Computed values

[GGA-PBEsol] Sr2Mg2PdPtSi4 (space group C222, orthorhombic): density of states within about 0.2 eV of the Fermi energy = 0.323 states/eV per atom
[r2SCAN+D3(BJ)] InSbS3 (space group Cmc21, orthorhombic): lattice parameter a = 3.783 Å, unit-cell parameter b = 19.02 Å, c-axis length = 6.588 Å, mass density = 4.663 g/cm^3, mean NN distance = 2.583 Å, shortest S–neighbor distance in the first coordination shell = 2.546 Å
[SevenNet-l3i5 (machine-learned potential)] MgZn4SSe4 (space group I-4m2, tetragonal): cell volume per atom = 23.6 Å³/atom
[GGA-PBEsol] In4GaP5 (space group I-4, tetragonal), -3% uniaxial strain along [100]: theoretical band gap = 0.67 eV [experiment: unstrained Ga0.2In0.8P (alloy, F-43m): band gap = 1.54 eV (single crystal, 300 K, direct, absorption)]
[MACE-MPA-0 (machine-learned potential)] Pt2IrAg (space group Pmmm, orthorhombic): formation energy from the elements = 0.14 eV per atom
[GGA-PBEsol] Ti3C2V (space group P63/mmc, hexagonal): cell volume per atom = 12.0 Å³/atom
[LDA] YBO3 (space group P21/m, monoclinic): theoretical minimum vertical band gap = 4.750 eV
[HSE06] SrCa3S4 (space group P4/mmm): theoretical minimum vertical band gap = 3.419 eV, harmonic average of the effective mass of holes over crystal directions = 0.505 m₀, VRH shear modulus G = 39.42 GPa, E_VRH = 96.22 GPa, second-order elastic constant C11 = 107.1 GPa, second-order elastic constant C12 = 41.67 GPa
[WC] β-BeO, at 2.5 GPa: cell volume per atom = 7.2 Å³/atom [experiment: BeO (P42/mnm) at ambient pressure: volume = 6.97 Å³/atom (diffraction)]
[BEEF-vdW] SrCO3 (space group R3m, rhombohedral): harmonic average of the effective mass of holes over crystal directions = 2.092 m₀, VRH shear modulus G = 27.47 GPa, E_VRH = 69.03 GPa, second-order elastic constant C11 = 125.9 GPa, second-order elastic constant C12 = 38.61 GPa [experiment: SrCO3 (strontianite (aragonite type), Pnma): shear modulus = 32 GPa (single crystal, 298 K, from single-crystal stiffnesses, Brillouin spectroscopy)]
[GGA-PBEsol] Pb3Sn3Se2Te4 (space group C2/m, monoclinic): cell volume per atom = 30.6 Å³/atom
[LDA] AuSCl (space group P-1, triclinic): cell volume per atom = 21.4 Å³/atom